Calculated properties

1. Ag2Ir4Sc5K (No. 123), (001) surface: r2SCAN meta-GGA surface energy 0.09 J/m²
2. Ag6Cu32NaK2 (No. 164): r2SCAN meta-GGA volume 16.7 Å³/atom
3. V4CaO9 (No. 85): HSE06 hybrid DFT magnetic moment 0.00 μB/atom
4. SnZnLi2S4 (No. 12): r2SCAN+rVV10 mass per unit volume 3.12 g/cm3, cohesive energy Ec 3.59 eV atom⁻¹; vs measured: SnZnLi2S4 (phase not stated): density 3.173 g/cm³ (calculated from X-ray cell)
5. Ti12Zn5MgO30 (No. 1): r2SCAN meta-GGA mass per unit volume 4.25 g/cm3, decomposition energy (negative if stable) 22 meV per atom, cohesive energy Ec 6.09 eV atom⁻¹
6. AlLaSrGeO6 (No. 129): HSE06 hybrid DFT calculated E_gap 5.19 eV
7. ZnCo2O4 (Fd-3m): r2SCAN+U shear modulus μ 94 GPa, E 248 GPa
8. Pd3Te2 (No. 63), (110) surface: RPBE energy of hydrogen adsorption with the revised Perdew–Burke–Ernzerhof (RPBE) functional 0.08 eV
9. SiTeSe (No. 9), (010) surface: r2SCAN+rVV10 VBM depth below vacuum 5.88 eV
10. Sr3Nb2O8 (R-3m): r2SCAN+rVV10 volume 15.4 Å³/atom
11. SnCd3Li2P4 (No. 121): DD-r2SCANH with spin-orbit coupling bandgap difference (lowest direct − fundamental, DD-r2SCANH) 0.00 eV
12. SnGeF6 (No. 148), spin-unpolarized: r2SCAN meta-GGA mass per unit volume 4.11 g/cm3, cohesive energy Ec 4.00 eV atom⁻¹
13. TaTiBaNaO6 (No. 216): HSE06 hybrid DFT calculated E_gap 3.37 eV
14. Ti2Mg3O7 (No. 36): r2SCAN meta-GGA volume 10.1 Å³/atom
15. WTaZr2C4 (No. 194): r2SCAN meta-GGA mass per unit volume 10.57 g/cm3, decomposition energy (negative if stable) 33 meV per atom, cohesive energy Ec 7.94 eV atom⁻¹, DOS at EF 0.24 per eV per atom
16. 8H-SiC (P63mc): r2SCAN meta-GGA calculated E_gap 2.63 eV; vs measured: band gap 2.8 eV (8-layer polytype, optical)